Computed values

Ca2Cu4Zn3Al in P-4m2 | vdW-DF-cx | density of electronic states g(E) within roughly 0.4 eV on either side of the Fermi level: 0.449 states/eV per atom
monoclinic InAu8 in C2/m, (100) slab, 12.9 Å slab | LDA (remark: doubtful: it includes the strain energy of another functional's geometry) | surface energy: 1.65 J/m2
cubic SnTa3 in Pm-3n | HSE06 (remark: doubtful: it includes the strain energy of another functional's geometry) | formation energy from the elements: -0.14 eV/atom
hexagonal CuSrP in P-6m2, neutral point defect Cu_P, pure-element reservoirs, 24-atom supercell | AM05 (remark: doubtful: it includes the strain energy of another functional's geometry) | energy of formation: 3.02 eV
Zn2TaN3 in Cmc21, (100) surface, 9.7 Å film | SCAN+rVV10 | IP: 5.80 eV
monoclinic InTl5S4 in C2/m | rev-vdW-DF2 | computed band-gap energy: 0.51 eV
rhombohedral AlZnCu2Sc4 in R-3m, neutral point defect V_Zn, pure-element reservoirs, 32-atom supercell | r2SCAN | energy of formation: 1.43 eV
orthorhombic Zn5Co2La in Immm, neutral point defect Zn_i, 32-atom supercell | r2SCAN+rVV10 | density of electronic states g(E) within roughly 0.4 eV on either side of the Fermi level: 0.626 states/eV per atom
Cd3ZnSe4 in P-43m, Li substituting for Zn, 1 in 4 | HSE06 (remark: doubtful: it includes the strain energy of another functional's geometry) | ΔE_sub: 0.77 eV
fluorite-type PtSn2 in Fm-3m, (110) surface, 4.6 Å film | r2SCAN+SOC | density of electronic states g(E) within roughly 0.2 eV on either side of the Fermi level: 0.592 states/eV per atom
M-type TaGdO4, point defect Re_Ta, site fraction 1/4 | PBEsol | a: 6.959 angstrom | unit-cell edge length b: 11.01 angstrom | cell length c: 5.052 angstrom | avg. dopant–NN distance (4 neighbors): 1.892 angstrom | relative change in volume per atom: -0.369 %
hexagonal GaV2C in P6_3/mmc | HISS | density of electronic states g(E) within roughly 0.4 eV on either side of the Fermi level: 0.421 states/eV per atom
cubic ordered Hf0.5Zr0.5Al2 in F-43m, neutral point defect V_Zr, pure-element reservoirs, 24-atom supercell | HSE06 (remark: doubtful: it includes the strain energy of another functional's geometry) | energy of formation: 3.30 eV
tetragonal Ga2CuPdBa in P4/nmm | r2SCAN | mean atomic volume: 21.2 Å^3/atom
trigonal W2InKO8 in P-3m1, neutral point defect He_i, 36-atom supercell | HSE06 | maximum atomic displacement in the host lattice: 0.015 angstrom
trigonal In8Te4Se3S in P3m1, neutral point defect Te_Se (site 2 of 3), pure-element reservoirs, 48-atom supercell | HSE06+D3(BJ) (remark: doubtful: it includes the strain energy of another functional's geometry) | energy of formation: 0.19 eV
In2Ti6N, (111) thin film, ~10 Å thick, indexed on the ordered crystal's axes, outermost In replaced by Fe | r2SCAN (remark: doubtful) | work function: 4.21 eV
CdZnSi2P4 in I-4 | DD-RSH-CAM | computed largest energy gap near the Fermi level: 2.158 eV | computed E_LUMO − E_HOMO: 2.158 eV
tetragonal FeYC in P4_2/mmc, point defect Lu_Y, site fraction 1/8 | BLYP | density of electronic states g(E) within roughly 0.4 eV on either side of the Fermi level: 0.832 states/eV per atom | spin polarization near E_F: -28.95 % | cell spin magnetic moment: 7.876 Bohr magnetons | highest spin moment of any atom: 1.156 Bohr magnetons
Sc6SiSe5, (010) thin film, t_film ≈ 12 Å, surface ∥ parent {110}_cubic, outermost Sc → Fe | HSE06 | magnetic moment: 0.51 μB per atom
tetragonal Hf3Ba4O10 in I4/mmm, point defect Pb_Ba (9-fold site), site fraction 1/8 | HSE06 (remark: doubtful: the result may have an error that comes from the set-up or the analysis) | avg. dopant–NN distance (9 neighbors): 2.883 angstrom
orthorhombic Ni3Pd2Co2 in Imm2, (010) slab, 8.8 Å slab | SOGGA | work function: 4.82 eV
cubic AlFeRuTa in F-43m, neutral point defect V_Fe, pure-element reservoirs, 32-atom supercell | PET-OMat-S (machine-learned potential) | energy of formation: 2.12 eV
orthorhombic Ti2ZrN4 in Cmcm, point defect Sb_Ti, dopant: Sb, 25% | HSE12s | density of electronic states g(E) within roughly 0.4 eV on either side of the Fermi level: 0.082 states/eV per atom
orthorhombic IrFe5 in Cmmm, (100) slab, 4.0 Å slab | PBEsol+SOC | work function: 4.90 eV
MgCu2SiTe2S2 in Pmn21 | HSE06 | mean atomic volume: 23.0 Å^3/atom
triclinic Ga6P2AsSb3 in P1, neutral point defect As_Ga (site 5 of 6), pure-element reservoirs, 24-atom supercell | PET-MAD-S 1.6 (machine-learned potential) | energy of formation: 1.84 eV
monoclinic Al5Ag4 in C2/m, neutral point defect V_Ag (next to 4 Ag and 8 Al), supercell size: 27 atoms, chemical potential limit: Ag-rich | LDA (remark: doubtful: it includes the strain energy of another functional's geometry) | energy of formation: 1.01 eV
trigonal Al4PAsSb2 in P3m1 | PBEsol | mean atomic volume: 25.2 Å^3/atom
monoclinic ZnTl2I4 in P2_1 | r2SCAN | a: 7.835 angstrom | unit-cell edge length b: 8.171 angstrom | cell length c: 9.409 angstrom; vs experiment: a = 7.661, b = 7.971 Å (diffraction, on the paper's own axes)
CaNi2 in P63/mmc, (10-10) surface, 13.0 Å film | HSE03 | work function: 2.80 eV
Nb9Mo7 in Pm-3m, V substituting for Nb (next to 7 Mo and 1 Nb), 1 in 18 | PBEsol | ΔE_sub: 0.24 eV